Simulation summary

## LiCaSn2 (space group F-43m)
DFT-PBEsol results
mean atomic volume: 25 Å3/atom

## Ir4SiPd (space group P-6m2)
PET-OMat-S (machine-learned potential) results
mean atomic volume: 14 Å3/atom

## Hg<sub>7</sub>S<sub>4</sub>Se<sub>3</sub> (space group R3m, No. 160)
Stillinger-Weber (force field) results
lowest optical phonon frequency at Γ (imaginary shown as negative): 20.75 cm-1

## sederholmite (nickel selenide)
DFT-r2SCAN results
mean atomic volume: 15 Å3/atom
observed: volume 15.55 Å³/atom (diffraction)

## TaNb<sub>4</sub>VN<sub>6</sub> (space group P4/mmm, No. 123), at 10 GPa
WC results
electronic DOS in a window of about ±0.4 eV centered on the Fermi energy: 0.494 states/eV per atom
spin polarisation in the vicinity of the Fermi level: 6.80 %
largest on-site spin moment: 0.889 μB

## IrCuAl<sub>2</sub> (space group P4/mmm, No. 123), at 8 GPa
PET-MAD-S 1.6 (machine-learned potential) results
lowest optical phonon frequency at Γ (imaginary shown as negative): 133.2 cm-1

## PbCuO<sub>2</sub> (space group P4/nmm, No. 129)
DFT (LDA) results
mean atomic volume: 15 Å3/atom

## LiCoF<sub>4</sub> (space group P2<sub>1</sub>/c, No. 14), -1% uniaxial strain along [100]
DFT-r2SCAN results
remark: not the ground state; without LO-TO splitting
highest optical phonon frequency at Γ: 597 cm-1